Simulation summary

Ag₁₀SbPS₈ in Cm, #8, neutral vacant Ag site (site 3 of 6), 40-site supercell
functional: DFT-r2SCAN
mean outward shift of the defect site's first shell of neighbours: -0.064 Å
largest shift of a host atom: 1.046 Å

B2 rubidium chloride (110), film thickness 13.7 Å
functional: HSE06@PBE
calculated band gap: 5.56 eV
experiment: bulk RbCl (NaCl structure, Fm-3m): band gap 8.35 eV

diamond cubic silicon in Fd3̄m, #227
functional: DFT-PBEsol
shear modulus (Hill average): 61.20 GPa
Young's modulus (Hill average): 150.8 GPa
elastic constant C11: 156.1 GPa
elastic constant C12: 62.36 GPa
elastic constant C44: 73.15 GPa
Poisson's ratio (Hill average): 0.232
experiment: shear modulus 66.2 GPa, Young's modulus 161 GPa (polycrystal), C11 167.4 GPa (single crystal, 298 K), C12 65 GPa (cubic, single crystal), C44 79.6 GPa (single crystal, 298 K, adiabatic), Poisson's ratio 0.22 (298 K)

Ge6Si5C in P3m1, neutral Ge vacancy (site 2 of 6), 36-atom cell, from the pure elements
functional: DFT-PBEsol
formation energy: 1.88 eV

NbMoS4 in Cm
functional: DFT-r2SCAN
remark: doubtful: it includes the strain energy of another functional's geometry
formation energy: -1.08 eV/atom

HfSSe in P2₁/m, #11
functional: r²SCAN+D3(BJ)
lattice constant a: 6.086 Å
lattice constant b: 3.684 Å
lattice constant c: 6.371 Å
density: 6.732 g/cm³
mean distance to the nearest neighbour: 2.572 Å
β of the conventional cell: 90.75 °

PdLi₂H₄ (101) in I4/mmm, #139, film thickness 11.0 Å
functional: PET-OMat-S (machine-learned potential)
surface energy: 0.25 J/m2

Al₄CoTi₃ in P3m1, #156
functional: DFT-PBEsol
lattice constant a: 2.857 Å
lattice constant c: 17.27 Å

ordered Ga₀.₄Al₀.₆As (112̄0) in Cm, #8, film thickness 8.0 Å
functional: DFT-HSE06
ionization potential: 5.65 eV

Al2NP in P3m1, neutral P vacancy, under -2% of biaxial strain in the (0001) plane (on the ordered crystal's own axes), 36-atom cell, from the pure elements
functional: SevenNet-l3i5 (machine-learned potential)
formation energy: 1.20 eV

half-Heusler BiCoHf, Ni substitutional on Co, 1 out of 8
functional: DFT-r2SCAN
lattice constant a: 6.150 Å
mean distance from the doped site to its 8 nearest neighbours: 2.686 Å
change in volume per atom: 0.370 %

CoFeCd₂Br₈, 2D sheet
functional: DFT-PBE
magnetic moment: 0.58 μB/atom

BiSb₃Te₆, 2D sheet
functional: HSE06@PBE
electron affinity: 4.03 eV

In₆As₄SbP in Cm, #8
functional: PET-OMat-S (machine-learned potential)
formation energy: -0.20 eV/atom

t-hafnia (100), film thickness 8.9 Å
functional: DFT-PBEsol
distance between the film's outermost nuclei: 7.280 Å

BiSbSe₃ in R3m, #160, 2D sheet, 2 layers thick
functional: PBE+D3
remark: doubtful
ionization potential: 5.33 eV

L12 Rh₃Hf
functional: DFT-r2SCAN
volume: 15.0 Å³/atom
experiment: volume 14.96 Å³/atom (diffraction)

Hf2S2SeTe in Pm, neutral Te vacancy, 24-atom cell
functional: rev-vdW-DF2
density of states within about 0.4 eV of the Fermi level: 0.370 states/eV per atom

Si₃Ge₂Sn in P3m1, #156, Al substitutional on Si (next to 3 Si and 1 Sn), 1 out of 12
functional: PW91
density of states within about 0.4 eV of the Fermi level: 0.106 states/eV per atom

Hf₃As₂S₃ in P6̄2m, #189, neutral vacant S site, relative to the pure elements, supercell of 24 atoms
functional: DFT-PBE
formation energy: 2.29 eV

cotunnite-type CaH2 in Pnma, (010) surface, 5.3 Å film
functional: DFT (LDA)
remark: doubtful: it includes the strain energy of another functional's geometry
surface energy: 0.88 J/m2

1T-hafnium disulphide in P3̄m1, #164, 2D sheet, 1L
functional: PBE0@PBE
ionization potential: 7.24 eV

4H-germanium (0001) in P6₃/mmc, #194, hydrogen-terminated film, 6.7 Å thick
functional: LAK
calculated smallest direct gap: 1.131 eV

Pb₃Y (111) in Pm3̄m, #221, film thickness 8.5 Å
functional: DFT-PBE
work function: 3.74 eV

TlYbSSe (112̄0) in R3m, #160, film thickness 4.2 Å
functional: DFT-PBE
mean distance to the nearest neighbour: 2.713 Å
distance between the film's outermost nuclei: 2.403 Å
shortest distance between two atoms: 2.662 Å

FeCrCoO₄ in Imma, #74
functional: PBE+U
remark: not the ground state
magnetic moment: 1.57 μB/atom
experiment: FeCrCoO4 (spinel, Fd-3m): saturation moment per atom 0.143 μB

ordered Al₀.₅Ga₀.₅Te₀.₅Se₀.₅ in P3m1, #156
functional: DFT (LDA)
remark: doubtful
electron effective mass: 0.12 m_e

InY₃As₂Br₆ in Fmmm, #69
functional: WC
remark: doubtful: the cell and its end members may not have kept one structure
energy of mixing from Y2AsBr3 and In2AsBr3 in the P4/mmm structure: 14.62 meV/atom

KNa2SbS4 in I-42m, (001) surface, 11.7 Å film
functional: PET-OMat-S (machine-learned potential)
surface energy: 0.14 J/m2

ordered In₀.₂Al₀.₈Sb in Imm2, #44
functional: vdW-DF-cx
hole mass (harmonic mean over directions): 0.142 m_e

Al₂GaIn₃Sb₆ in P4̄m2, #115, neutral vacant Al site, relative to the pure elements, supercell of 24 atoms
functional: SevenNet-l3i5 (machine-learned potential)
formation energy: 1.29 eV

3R-MoS2 in R3m, sheet, 5 layers
functional: PBE+D3(BJ)
electron effective mass: 0.74 m_e